First-principles data

Compound & Space group & System & Functional & Result & expt. \\
\hline
tetragonal CdPt$_5$Pd$_2$ & I4/mmm & +3.6% shear strain between [001] and [100] & DFT (PBEsol) & N(E) within ~0.2 eV of E$_F$ 1.160 states/eV per atom; shear stress τ 3.211 GPa & - \\
Cs2AuH5 & I4mm & -2% biaxial strain in the (001) plane & SevenNet-l3i5 (machine-learned potential) & elastic strain energy 1.054 meV atom⁻¹; mean in-plane stress σ$_∥$ (positive = tensile) -0.381 GPa & - \\
triclinic C$_{18}$H$_{14}$O$_2$S$_2$ & P$\bar{1}$ & - & r²SCAN+D3(BJ) & unit-cell edge length b 9.832 angstrom; lattice constant c 10.66 angstrom; ρ 1.476 g/cm3; average nearest-neighbor distance 1.166 angstrom; shortest H nearest-neighbour distance 1.082 angstrom; longest H–neighbour distance in the first coordination sphere 1.112 angstrom & - \\
rhombohedral NaAlS$_2$ & R3m & on the lattice of AgAlS2 & DFT (PBEsol) & absorption edge at α = 10 μm⁻¹ 3.878 eV; reflectivity at 589 nm 19.11 %; refractive index at 589 nm 2.553; k (589 nm) 0.000; refractive index at 193 nm 2.537; k (193 nm) 1.910 & - \\
orthorhombic MnAu$_2$Ga & Pmmm & - & HSE06 hybrid DFT & theoretical E$_g$ 0.00 eV & - \\
C4Cl4S3 & P-1 & at 3 GPa & rVV10 & atomic volume 17.8 Å³/atom & C4Cl4S3 (P-1) at ambient pressure: volume = 21.18 Å³/atom (180 K, diffraction) \\
monoclinic Co$_2$NiCu$_2$ & C2/m & +1% uniaxial strain along [010] & DFT (PBEsol) & net spin moment 0.73 μ_B/atom & - \\
tetragonal Ni$_5$PdIn$_2$ & I4/mmm & - & r²SCAN-L & N(E) within ~0.2 eV of E$_F$ 0.818 states/eV per atom; spin polarisation of the electronic states near the Fermi level -62.27 %; highest spin magnetic moment among all atomic sites 0.347 Bohr magnetons & - \\
rhombohedral SrPd$_4$O$_8$ & R$\bar{3}$m & - & DFT (PBEsol) & E$_{form}$ -0.80 eV per atom & - \\
WMoS3Te & - & sheet, +3.2% biaxial strain in its plane & optB88-vdW & electron effective mass 0.37 m_e & - \\
TaNbVN3 & P3m1 & +1% biaxial strain in the (0001) plane & DFT (PBEsol) & N(E) within ~0.2 eV of E$_F$ 0.142 states/eV per atom; elastic strain energy 4.505 meV atom⁻¹; mean in-plane stress σ$_∥$ (positive = tensile) 7.529 GPa & - \\
Cs3Na6SbAs2O12 & I222 & +4.5% shear strain between [010] and [001] & AM05 & theoretical smallest direct gap 3.030 eV & - \\